Calculated properties

* trigonal CaMg<sub>2</sub>As<sub>2</sub> (P-3m1, no. 164): r²SCAN mean atomic volume 23.3 Å³ per atom [measured: volume = 23.26 Å³/atom (diffraction)]
* hexagonal ordered Sn<sub>0.5</sub>Ge<sub>0.5</sub> (P6<sub>3</sub>mc, no. 186): DFT-LDA ρ 5.731 g/cm3, average nearest-neighbour interatomic distance 2.618 Å, unit-cell edge length a 4.269 Å, unit-cell edge length c 7.026 Å, shortest Sn–X distance (X any atom) 2.618 Å
* α-GeTe (R3m), -1.6% biaxial strain in the (0001) plane: GLLB-SC theoretical min. direct gap 0.648 eV
* trigonal GeSi<sub>5</sub>C<sub>6</sub> (P3m1, no. 156): GGA-PBE mean atomic volume 10.8 Å³ per atom
* hexagonal ScTlS<sub>2</sub> (P6<sub>3</sub>/mmc, no. 194): PET-OMAD-S (machine-learned potential) mean atomic volume 22.2 Å³ per atom
* hexagonal Tb<sub>3</sub>Mn<sub>2</sub>C<sub>6</sub> (P6<sub>3</sub>/m, no. 176): GGA-PBE unit-cell edge length a 8.116 Å, unit-cell edge length c 4.994 Å [measured: a = 8.105 Å (single crystal, single-crystal X-ray diffraction)]
* trigonal hafnium ditelluride (HfTe<sub>2</sub>) (P-3m1, no. 164), at p = 2 GPa: r2SCAN+rVV10 density of states within about 0.2 eV of the Fermi energy 0.198 states/eV per atom, average Fermi velocity 4.282 10⁵ m/s
* rhombohedral HgZnSTe (R3m, no. 160): Stillinger-Weber (force field) (remark: without LO-TO splitting) ω<sub>max</sub>(Γ) 415 cm^-1